{"compound": "NaNbS₂", "space_group": "P6₃/mmc", "system": "-3% biaxial strain in the (10-10) plane", "method": "PBE", "lowest optical-branch frequency at the BZ center (negative for an imaginary mode) [cm⁻¹]": 59.43}
{"compound": "Fe₃GaC", "space_group": "Pm-3m", "method": "PBEsol", "lowest optical-branch frequency at the BZ center (negative for an imaginary mode) [cm⁻¹]": 152.4}
{"compound": "Al₂PAs", "space_group": "R3m", "method": "PBEsol", "lowest optical-branch frequency at the BZ center (negative for an imaginary mode) [cm⁻¹]": 85.20, "direction-averaged optical dielectric constant": 8.931}
{"compound": "Li₃WCl₆", "space_group": "Fm-3m", "method": "PET-MAD-S 1.6 (machine-learned potential)", "lowest optical-branch frequency at the BZ center (negative for an imaginary mode) [cm⁻¹]": -195.5}
{"compound": "Tl₃AsSe₃", "space_group": "R3m", "system": "-2% biaxial strain in the (10-10) plane", "method": "PBE", "lowest optical-branch frequency at the BZ center (negative for an imaginary mode) [cm⁻¹]": 21.37}
{"compound": "MgZn2Se3", "space_group": "P3m1", "method": "LDA", "lowest optical-branch frequency at the BZ center (negative for an imaginary mode) [cm⁻¹]": 24.02}
{"compound": "SrLi₄CTe", "space_group": "R3m", "system": "at 9 GPa", "method": "PBE", "lowest optical-branch frequency at the BZ center (negative for an imaginary mode) [cm⁻¹]": 87.81}
{"compound": "Pb₂HfSnO₆", "space_group": "I4mm", "method": "MACE-MPA-0+D3(BJ) (machine-learned potential)", "lowest optical-branch frequency at the BZ center (negative for an imaginary mode) [cm⁻¹]": -96.54}
{"compound": "RhSn", "space_group": "P63/mmc", "system": "on the lattice of PtSn", "method": "CHGNet 0.3.0 (machine-learned potential)", "remark": "doubtful: it relaxed to a cell whose proportions differ from the given one's by over 8%", "lowest optical-branch frequency at the BZ center (negative for an imaginary mode) [cm⁻¹]": 54.82}
{"compound": "HfCuAl", "space_group": "F-43m", "method": "PBEsol", "lowest optical-branch frequency at the BZ center (negative for an imaginary mode) [cm⁻¹]": 215.1}
{"compound": "CdHg₃STe₃", "space_group": "Pmm2", "system": "+0.75% uniaxial strain along [100]", "method": "Stillinger-Weber (force field)", "lowest optical-branch frequency at the BZ center (negative for an imaginary mode) [cm⁻¹]": 42.23}
{"compound": "Cd₃HgSe₂Te₂", "space_group": "Pmm2", "method": "MACE-MPA-0 (machine-learned potential)", "lowest optical-branch frequency at the BZ center (negative for an imaginary mode) [cm⁻¹]": 25.09}
{"compound": "BiNbO₄", "space_group": "P-4m2", "method": "r2SCAN", "lowest optical-branch frequency at the BZ center (negative for an imaginary mode) [cm⁻¹]": -218.4}
{"compound": "NbMoCo10", "space_group": "R-3", "method": "SevenNet-0 (machine-learned potential)", "lowest optical-branch frequency at the BZ center (negative for an imaginary mode) [cm⁻¹]": 77.85}
{"compound": "ZnNiSb2", "space_group": "P-3m1", "method": "PET-OMat-S (machine-learned potential)", "lowest optical-branch frequency at the BZ center (negative for an imaginary mode) [cm⁻¹]": 97.27}
{"compound": "Y₂AsTe₂S", "space_group": "P-3m1", "method": "SevenNet-0 (machine-learned potential)", "remark": "doubtful: it relaxed to a cell whose proportions differ from the given one's by over 8%", "lowest optical-branch frequency at the BZ center (negative for an imaginary mode) [cm⁻¹]": 34.23}
{"compound": "Ga₈P₃As₃Sb₂", "space_group": "Pm", "method": "GFN1-xTB (tight binding)", "lowest optical-branch frequency at the BZ center (negative for an imaginary mode) [cm⁻¹]": 27.44}
{"compound": "KNbCl6", "space_group": "F-43m", "system": "+2.4% biaxial strain in the (001) plane", "method": "PBE+D3(BJ)", "lowest optical-branch frequency at the BZ center (negative for an imaginary mode) [cm⁻¹]": -35.36}
{"compound": "YFeO3", "space_group": "R-3c", "method": "CHGNet 0.3.0 (machine-learned potential)", "lowest optical-branch frequency at the BZ center (negative for an imaginary mode) [cm⁻¹]": -162.4}
{"compound": "MoSeTe", "space_group": "P-6m2", "system": "+1% biaxial strain in the (0001) plane", "method": "rev-vdW-DF2", "lowest optical-branch frequency at the BZ center (negative for an imaginary mode) [cm⁻¹]": 25.67}
{"compound": "Al₅P₄As", "space_group": "Imm2", "system": "-1% uniaxial strain along [100]", "method": "PBEsol", "lowest optical-branch frequency at the BZ center (negative for an imaginary mode) [cm⁻¹]": 85.31}
{"compound": "CaAlGe", "space_group": "P-6m2", "method": "MACE-MPA-0 (machine-learned potential)", "lowest optical-branch frequency at the BZ center (negative for an imaginary mode) [cm⁻¹]": -69.45}
{"compound": "W2MoSi6", "space_group": "C222", "system": "-1.5% uniaxial strain along [001], other dimensions held", "method": "optB88-vdW", "lowest optical-branch frequency at the BZ center (negative for an imaginary mode) [cm⁻¹]": 149.1}
{"compound": "Al₅PAs₄", "space_group": "I-4", "method": "PET-OMat-S+D3(BJ) (machine-learned potential)", "lowest optical-branch frequency at the BZ center (negative for an imaginary mode) [cm⁻¹]": 111.2}
{"compound": "Sn₃C₂Ge", "space_group": "P3m1", "method": "PET-OMat-S (machine-learned potential)", "lowest optical-branch frequency at the BZ center (negative for an imaginary mode) [cm⁻¹]": 19.70}
{"compound": "Al₃P₂As", "space_group": "P3m1", "system": "+0.75% uniaxial strain along [0001]", "method": "LDA", "lowest optical-branch frequency at the BZ center (negative for an imaginary mode) [cm⁻¹]": 78.87}
{"compound": "Cu₄Br₃Cl", "space_group": "Pm-3m", "method": "GFN1-xTB (tight binding)", "lowest optical-branch frequency at the BZ center (negative for an imaginary mode) [cm⁻¹]": 49.81}
{"compound": "SnGe2Si3N8", "space_group": "Pm", "method": "PET-OMat-S (machine-learned potential)", "lowest optical-branch frequency at the BZ center (negative for an imaginary mode) [cm⁻¹]": 84.91}
{"compound": "CuAu-ordered GaAlN₂", "space_group": "P-4m2", "system": "-1% biaxial strain in the (110) plane", "method": "PBE", "lowest optical-branch frequency at the BZ center (negative for an imaginary mode) [cm⁻¹]": 251.3, "direction-averaged optical dielectric constant": 5.196, "measured": "Al0.5Ga0.5N (alloy, P63mc): electronic permittivity 4.4 (film, in the basal plane, infrared ellipsometry)"}
{"compound": "SnTiSi₂O₈", "space_group": "Pmmm", "method": "PBE", "lowest optical-branch frequency at the BZ center (negative for an imaginary mode) [cm⁻¹]": -157.7, "direction-averaged optical dielectric constant": 4.859}
{"compound": "BSb", "system": "isolated sheet, +2% biaxial strain in its plane", "method": "SevenNet-0 (machine-learned potential)", "lowest optical-branch frequency at the BZ center (negative for an imaginary mode) [cm⁻¹]": 141.1}
{"compound": "Ga₂AlAs₃", "space_group": "P3m1", "method": "GFN1-xTB (tight binding)", "lowest optical-branch frequency at the BZ center (negative for an imaginary mode) [cm⁻¹]": 42.77}